With LAK, we obtain for monoclinic cesium dihydrogen phosphate (space group P2_1/m, No. 11) a calculated E_g of 5.8 eV.

With PET-OMAD, harmonic, on a structure that the potential relaxed and DFT didn't, we obtain for CsCl-type thallium chloride a long-wavelength transverse optical (TO) phonon frequency of 51.8 1/cm. In experiments on TlCl (Pm-3m), the zone-centre TO phonon is 60.4 cm⁻¹ (low temperature).

With r2SCAN+D4, we obtain for tetragonal zinc fluoride a mean atomic volume of 11 Å³/atom. Measurements on it find a volume of 11.56 Å³/atom (293 K, diffraction).

Calculations on tephroite (manganese orthosilicate) with hybrid DFT (HSE06) yield a calculated direct band gap of 3.78 eV.

Calculations on lithium iron phosphate (LiFePO4) (space group Pnma, No. 62) with PBE+U yield a formation enthalpy of -2.4 eV per atom. Experimentally, it has a formation enthalpy of -1616 kJ/mol (triphylite, 298 K).

With r2SCAN+D4, we obtain for marokite (CaMn2O4) (remark: in its own antiferromagnetic order) a magnetization M of 0.0 μB/atom.

Calculations on Magnéli phase violet tungsten oxide with optB86b-vdW yield a mean atomic volume of 13 Å³/atom. When W18O49 (P2/m) is measured, the volume is 13.13 Å³/atom (diffraction).

With r2SCAN+D4, we obtain for tetragonal zircon bismuth vanadate a C33 of 290 GPa, a C44 of 38.2 GPa and a C66 of 9.0 GPa.

With LAK, we obtain for gadolinium manganite (GdMnO3) (space group Pnma, No. 62) a mean atomic volume of 12 Å³/atom. When it is measured, the volume is 11.59 Å³/atom (diffraction).

Calculations on scheelite-type calcium molybdate with hybrid DFT (HSE06) yield a mean atomic volume of 13 Å³/atom. In experiments on CaMoO4 (I41/a), the volume is 12.98 Å³/atom (diffraction).

Calculations on α-silver gallium oxide with rVV10 yield a C33 of 386 GPa, a C44 of 15.6 GPa and a C66 of 69.7 GPa.

Calculations on intermetallic GdPd3 (space group Pm-3m, No. 221) with vdW-DF2 yield a formation enthalpy of -0.9 eV per atom. In experiments on it, the formation enthalpy is -319 kJ/mol (powder, direct synthesis calorimetry).

Calculations on intermetallic GdRu2 (space group P6_3/mmc, No. 194) with DFT (PBE) yield a magnetization M of 2.3 μB/atom. Experimentally, GdRu2 (P63/mmc) has a saturation moment per atom of 2.1 μB (MgZn2 type, 0 K).

Calculations on cubic CaTiO3 (space group Pm-3m) with r2SCAN+rVV10 yield a lattice parameter a of 3.844 angstrom. Experiment gives CaTiO3 (Pm-3m) a = 3.81 Å (perovskite (E2_1), indexed as cubic perovskite type).

Calculations on TaMn2 (space group P63/mmc) with vdW-DF3-opt2 yield a spin contribution to the Ta magnetic moment of 0.01 μ_B and a spin contribution to the Mn magnetic moment of 0.77 μ_B.

Calculations on Cr2(SO4)3 (space group R-3) with r2SCANh yield a lattice parameter a of 8.131 angstrom and a lattice parameter c of 22.014 angstrom. Measurements on it find a = 8.124, c = 21.944 Å (diffraction).

Calculations on MnP-type iridium monosilicide with B3LYP yield a calculated E_g of 0.0 eV.

With r2SCAN+rVV10, we obtain for grossular garnet Ca3Al2Si3O12 a static ε_r of 8. In experiments on Ca3Al2Si3O12 (Ia-3d), the static permittivity is 8.53 (grossular, 298 K).

Calculations on tetragonal sodium thiophosphate (space group P-42_1c, No. 114) with r2SCAN+D4 yield an ω_max(Γ) with LO-TO splitting of 564 1/cm.

With BLYP, we obtain for berthierite (FeSb2S4) (remark: it relaxed far from the starting structure) a lattice parameter a of 12.440 angstrom, a unit-cell parameter b of 3.980 angstrom and a lattice parameter c of 22.373 angstrom. In the lab, FeSb2S4 (Pnma) shows a = 11.423, b = 3.765, c = 14.174 Å (diffraction, on the paper's own axes).

Calculations on Fe2BP3O12 (space group P6_3/m, No. 176) with r2SCAN+U (remark: in its own antiferromagnetic order) yield a magnetization M of 0.0 μB/atom.

With DFT (r2SCAN), we obtain for AuTeI (space group P21/c) a lattice parameter a of 7.655 angstrom, a unit-cell parameter b of 7.823 angstrom, a lattice parameter c of 7.340 angstrom and a lattice angle β of 105.94 deg. In the lab, it shows a = 7.313, b = 7.624, c = 7.255 Å (crystal structure determination, on the paper's own axes).

With DFT (PBE), we obtain for LiCuVO4 (space group Imma) a lattice parameter a of 5.662 angstrom, a unit-cell parameter b of 5.762 angstrom and a lattice parameter c of 9.212 angstrom. Experiment gives it a = 5.652, b = 5.81, c = 8.75 Å (diffraction, on the paper's own axes).

With revPBE+D3, we obtain for FeB-type hafnium monosilicide a formation enthalpy of -1.0 eV per atom. In experiments on it, the formation enthalpy is -142 kJ/mol (298 K).